At the HSE06 level, CsLiMgS2 (I-4m2, #119) shows a theoretical bandgap of 4.35 eV.
At the HSEsol level, YLaAgCu (F-43m, #216) shows a theoretical bandgap of 0.00 eV.
According to HSE06, Na2HgTe2 (I4/mmm, #139) has a theoretical bandgap of 1.64 eV.
At the r²SCAN level, RuAg4 (R-3m, #166) shows a theoretical bandgap of 0.00 eV.
According to PBEsol, TaCo2B2 (Fmmm, #69) has a theoretical bandgap of 0.00 eV.
According to PBEsol, Cu2O (Pn-3m, #224) (+3% biaxial strain in the (110) plane) has a theoretical bandgap of 0.42 eV. Measurements on unstrained Cu2O (Pn-3m) find a band gap of 2.17 eV (0 K).
At the ωB97X level, BaCa2Sb2 (P-3m1) shows a theoretical bandgap of 5.67 eV.
According to LDA, In5P3AsSb (Cm, #8) has a theoretical bandgap of 0.00 eV.
At the HISS level, Ga3AlSb4 (Amm2, #38) shows a theoretical bandgap of 1.32 eV.
According to HSE06+D3(BJ), GaSH (P1, #1) has a theoretical bandgap of 3.09 eV.
At the B1WC level, TaPtGa (F-43m) shows a theoretical bandgap of 1.79 eV.
At the r²SCAN level, LaPd4Zn (Cmmm, #65) (-4.5% biaxial strain in the (100) plane, other dimensions held) shows a theoretical bandgap of 0.00 eV.
According to rVV10, CdSbSe3 (R-3) (remark: doubtful: the gap is so narrow that the bands may be crossed or inverted) has a theoretical bandgap of 0.10 eV.
According to PBEsol, β-BeO (at 5 GPa) has a theoretical bandgap of 7.26 eV. When BeO (wurtzite, P63mc) at ambient pressure is measured, the band gap is 10.6 eV.
According to PBEsol, InGaBP3 (Cm, #8) has a theoretical bandgap of 0.39 eV.
At the HSE12s level, InAl3As2Sb2 (R3m, #160) (on the lattice of InAl3P2Sb2) shows a theoretical bandgap of 1.35 eV.